Simulation summary

DFT (LDA) gives Rb2CdSe2O6 in No. 166 a volume of 16.2 Å³ per atom. When Rb2CdSe2O6 (R-3m) is measured, the volume is 17.07 Å³/atom (298 K, diffraction). PET-OMat-S (machine-learned potential) gives GaAlN2 in P-6m2 a volume of 10.7 Å³ per atom. DFT (LDA) predicts that AgBiGe2P4 in No. 82 ((001) plane strained biaxially by +2%) has a volume of 22.4 Å³ per atom. DFT-PBEsol predicts that AlVC2 in No. 156 ((0001) plane strained biaxially by +2%) has a volume of 10.8 Å³ per atom. SevenNet-l3i5 (machine-learned potential) gives ScTaO4 in No. 2 (+1% uniaxial strain parallel to [100]) a volume of 11.3 Å³ per atom. r²SCAN+D3(BJ) predicts that HfZrSnTe6 in P3m1 has a volume of 31.6 Å³ per atom. SevenNet-l3i5 (machine-learned potential) gives La2TiMnS6 in No. 225 a volume of 20.3 Å³ per atom. Stillinger-Weber (force field) gives zinc blende CdS in No. 216 ((111) plane strained biaxially by +1.5%) a volume of 25.4 Å³ per atom. Experiment gives unstrained CdS (F-43m) a volume of 24.81 Å³/atom (diffraction). DFT-PBE predicts that L10 NiFe in No. 123 ((001) plane strained biaxially by +0.5%) has a volume of 11.4 Å³ per atom. Measurements on unstrained NiFe (P4/mmm) find a volume of 11.49 Å³/atom (diffraction). DFT-PBE gives MnS in No. 166 (+1.6% uniaxial strain parallel to [0001]) a volume of 17.0 Å³ per atom. Experiment gives unstrained MnS (F-43m) a volume of 21.95 Å³/atom (diffraction). DFT-PBEsol gives NaYBi6 in No. 123 ((001) plane strained biaxially by -1%) a volume of 28.9 Å³ per atom. DFT-r2SCAN gives In3Ga2P2As3 in No. 160 (pressure: 1 GPa) a volume of 24.7 Å³ per atom.